Computed values

[PET-OMat-S (machine-learned potential)] AgGa5S7Se (space group R3m): c11 = 107.8 GPa, c12 = 58.39 GPa, c13 = 38.85 GPa, c33 = 122.9 GPa, c44 = 11.34 GPa
[SOGGA] Co2Hf2Zn (space group Immm): formation enthalpy = -0.4 eV/atom
[PET-MAD-S 1.6 (machine-learned potential)] La2HfRh4Pb3 (space group P-4m2) (remark: without LO-TO splitting): top zone-centre optical mode = 193 cm⁻¹
[r²SCAN] Co2Ni4PdPt (space group Pmmm), [100] axis strained uniaxially by +0.5% (remark: doubtful: the cells may be in different spin or electronic states, so their differences needn't come from the stated change): net spin moment = 1.0 μB per atom
[PBEsol] Cs2PtSb2 (space group Cmcm): mean atomic volume = 38 Å³/atom
[HSE12] Ge2Ta (space group Pnma), constrained to the MoGe2 lattice: calculated E_g = 0.0 eV [expt.: unstrained Ge2Ta (C40, P6222): band gap 0 eV (a metal, no gap)]
[PET-OMat-S+D3(BJ) (machine-learned potential)] C28H30O2S2 (space group P-1): mean atomic volume = 9 Å³/atom [expt.: volume 9.95 Å³/atom (293 K, diffraction)]
[PET-OMAD-S (machine-learned potential)] CdTiO3 (space group Pnma), -0.8% uniaxial strain along [001]: mean atomic volume = 11 Å³/atom [expt.: unstrained CdTiO3 (Pna21): volume 11.03 Å³/atom (diffraction)]